DFT results

[r²SCAN+rVV10] ordered AlAs0.8P0.2 (space group P21): volume per atom = 22 Å³/atom
[r²SCAN+rVV10] ScNiZn3Bi4 (space group P21/m): volume per atom = 23 Å³/atom
[r2SCAN] InNb3O6 (space group P1): volume per atom = 14 Å³/atom
[r2SCAN] AlCaCo2Si2 (space group Amm2): volume per atom = 15 Å³/atom
[r2SCAN] FRhSe3Sr2 (space group C2/m): volume per atom = 24 Å³/atom
[r2SCAN] ε-NTa (space group P-62m): volume per atom = 11 Å³/atom; vs observed: volume 11.34 Å³/atom (diffraction)
[r²SCAN+U+rVV10] O4SbSeV (space group P21): volume per atom = 14 Å³/atom
[r2SCAN] GeY2 (space group I212121): volume per atom = 26 Å³/atom
[r2SCAN] KO3Ru (space group R-3): volume per atom = 15 Å³/atom
[r²SCAN+rVV10] Br2Fe2S (space group C2/m): volume per atom = 22 Å³/atom
[r2SCAN] Ge3MoN4 (space group R-3m): volume per atom = 12 Å³/atom
[r²SCAN+U+rVV10] O5Sn3V (space group P21/c): volume per atom = 16 Å³/atom
[r2SCAN] NiYZn4 (space group Cmmm): volume per atom = 16 Å³/atom
[r²SCAN+U] CsF4Mn (space group P4/n): volume per atom = 17 Å³/atom; vs observed: volume 17.45 Å³/atom (293 K, diffraction)
[r²SCAN+rVV10] AgAsMo2S3 (space group Pm): volume per atom = 20 Å³/atom
[r²SCAN+rVV10] Hf3P4 (space group P4/nmm): volume per atom = 17 Å³/atom
[r²SCAN+rVV10] Ag3As2 (space group R-3m): volume per atom = 22 Å³/atom
[r²SCAN+rVV10] AsGaO6Ti (space group P21/c): volume per atom = 10 Å³/atom
[r2SCAN] Cr2InSi (space group P-1): volume per atom = 16 Å³/atom
[r2SCAN] Ag2CaO5Y2 (space group P21/c): volume per atom = 16 Å³/atom
[r2SCAN] PdGa4O8 (space group C2/m): volume per atom = 11 Å³/atom
[r²SCAN+U] Y2Cu2O5 (space group Pbam): volume per atom = 11 Å³/atom; vs observed: Y2Cu2O5 (Pna21): volume 13.05 Å³/atom (diffraction)
[r2SCAN] Ca2Cu3Nd2O8 (space group I4/mmm): volume per atom = 12 Å³/atom
[r2SCAN] CuO3W (space group Cmmm), no spin: volume per atom = 14 Å³/atom
[r2SCAN] ordered Rb0.5Li0.5NO3 (space group R-3): volume per atom = 13 Å³/atom
[r²SCAN+rVV10] AsCuF5 (space group P-1): volume per atom = 14 Å³/atom
[r²SCAN+U] Ni2O6W (space group P-1): volume per atom = 12 Å³/atom
[r²SCAN+rVV10] BiCGaO5 (space group C2/m): volume per atom = 11 Å³/atom
[r2SCAN] ZnGa2O2 (space group P21/c): volume per atom = 14 Å³/atom
[r2SCAN] orthorhombic I O2Ti: volume per atom = 10 Å³/atom; vs observed: volume 10.72 Å³/atom (diffraction)
[r2SCAN] Ni5Sc (space group P6/mmm): volume per atom = 12 Å³/atom; vs observed: volume 12.34 Å³/atom (diffraction)
[r2SCAN] Ni2Pd4Sc (space group Cmmm): volume per atom = 14 Å³/atom